Calculated properties

Within PBEsol, orthorhombic Ga₂AlAs₃ (space group Cmc2₁, orthorhombic) (ordered, space group Cmc21, 56% unlike pairs) is found to have a volume per atom of 23 Å³/atom.
Within MACE-MPA-0 (machine-learned potential), orthorhombic PdCoNi₆ (space group Pmm2, orthorhombic) (remark: without LO-TO splitting) is found to have a highest-frequency Γ mode without LO–TO splitting of 270 cm^-1.
Within PBEsol, cubic CdCoAl₄O₈ (space group F-43m, cubic) is found to have a volume per atom of 10 Å³/atom.
Within PBEsol, cubic MoMnFeZn (space group F-43m, cubic) (same cell size and shape as MoMnFeAl) is found to have an elastic constant C12 of 202.7 GPa, an elastic constant C44 of 131.8 GPa, a largest local spin magnetic moment μ_spin of 0.723 μB, a Poisson's ratio ν_H in the Hill approximation of 0.326, a longitudinal sound velocity v_l (polycrystalline) of 6.286 km s⁻¹ and a transverse elastic wave velocity in the polycrystal of 3.191 km s⁻¹.
trigonal LiCuVF₆ (space group P312, trigonal) was studied in PBEsol, where its magnetic moment per atom equals 0.1 μB per atom.
cubic In₄SnSe₄ (space group Pa-3, cubic) was studied in LDA, where its m_e* equals 0.10 m₀.
Within r²SCAN+D3(BJ), AuGaSSe (space group P3m1) is found to have a near-Fermi-level density of states (DOS, window half-width ≈ 0.2 eV) of 0.653 states/eV per atom, an average v_F of 4.355 10⁵ m/s, a Hill shear modulus of 6.53 GPa, a Young's modulus E in the Hill approximation of 17.57 GPa, an elastic constant C11 of 33.97 GPa and an elastic constant C12 of -1.95 GPa.
MnCo2Tl3 (space group P4/mmm) was studied in rVV10, where its calculated band-gap energy equals 0.0 eV.
monoclinic Ag₂HgSnSe₃Te (space group Cm, monoclinic) was studied in MACE-MPA-0+D3(BJ) (machine-learned potential), where its E_form equals -0.2 eV per atom.
cubic LuAuPd₄ (space group F-43m, cubic) was studied in PBEsol, where its longitudinal sound velocity v_l (polycrystalline) equals 4.362 km s⁻¹, its transverse elastic wave velocity in the polycrystal equals 2.228 km s⁻¹ and its Debye temperature from elastic constants equals 291.1 K.
triclinic HfTiTa₂Se₂Te₆ (space group P1, triclinic) was studied in r²SCAN+D3(BJ), where its volume per atom equals 27 Å³/atom.
Li2HCl (space group R-3m) (+2% biaxial strain in the (0001) plane) was studied in PBEsol, where its hole conductivity effective mass (directional harmonic mean) equals 0.753 m₀, its strain-induced change in total energy equals 1.935 meV per atom and its mean in-plane stress σ_∥ (positive = tensile) equals 1.647 GPa.
α-NaSbS₂ (initial space group C2/c) was studied in HSE06@PBE, where its calculated minimum direct energy gap equals 1.444 eV. When NaSbS2 (alloy, Fm-3m) is measured, the smallest direct gap is 2.0 eV (film, optical absorption).
Within PET-OMat-S (machine-learned potential), monoclinic V₂FeCo₃ (space group C2, monoclinic) (biaxially strained by +4.5% in the (001) plane) is found to have a strain-induced change in total energy of 46.68 meV per atom and a mean in-plane stress σ_∥ (positive = tensile) of 13.37 GPa.
Within PBEsol, CaYZn2Ga4 (space group Amm2) (on the lattice of CaYAu2Ga4) is found to have a calculated band-gap energy of 0.0 eV.
Heusler Co₂MnGa (space group Fm-3m, cubic) (-2.4% axial strain in the [110] direction) was studied in PBEsol, where its orbital contribution to the magnetic moment of the most magnetic element equals 0.016 μB, its strain-induced change in total energy equals 4.969 meV per atom and its longitudinal stress in uniaxial tension (+) or compression (−) equals -6.007 GPa.